Q: What does WC give for Pt₂NiCu₉ in Cmmm, no. 65 (+1.5% biaxial strain in the (001) plane)?
A: The calculated band-gap energy is 0.00 eV.

Task: estimate the HSEsol result for Mg₄IrPtAl₂ in P-6m2, no. 187.
Answer: calculated band-gap energy 0.00 eV

Task: estimate the r²SCAN result for TiTaPt₂AlCu₃ in Pmm2, no. 25 (-1% biaxial strain in the (001) plane).
Answer: calculated band-gap energy 0.00 eV

Task: estimate the MS-PBEl result for Ru₆Al₅P in Immm, no. 71.
Answer: calculated band-gap energy 0.00 eV

Task: estimate the HSE result for AgBi₃S₅ in C2/m, no. 12.
Answer: calculated band-gap energy 1.12 eV
In the lab, it shows a band gap of 0.6 eV (polycrystal, 295 K, diffuse reflectance absorption edge).

Q: What does vdW-DF2 give for titanium triselenide (TiSe₃) in Cmcm, no. 63 (+1.2% biaxial strain in the (010) plane) (remark: doubtful: the gap is so narrow that the bands may be crossed or inverted)?
A: The calculated band-gap energy is 0.05 eV.

Task: estimate the r²SCAN result for VGaGe in P3₁12, no. 151.
Answer: calculated band-gap energy 0.00 eV

Q: What does DSH give for Na₂LiCu₃C₆ in R32, no. 155?
A: The calculated band-gap energy is 4.18 eV.

Task: estimate the SOGGA11 result for C₆Cl₂As₂S₄ in P2₁/c, no. 14.
Answer: calculated band-gap energy 0.00 eV

Q: What does rVV10 give for InSbS₂ in R3m, no. 160?
A: The calculated band-gap energy is 0.49 eV.

Task: estimate the HSE result for R-phase NiTi in P-3, no. 147 (+1% uniaxial strain along [0001]).
Answer: calculated band-gap energy 0.00 eV
Measurements on unstrained NiTi (austenite, Pm-3m) find a band gap of 0 eV (metallic, no gap).

Q: What does evGW@r2SCAN give for Rb₂TaSBr₅ in I4mm, no. 107?
A: The calculated band-gap energy is 4.77 eV.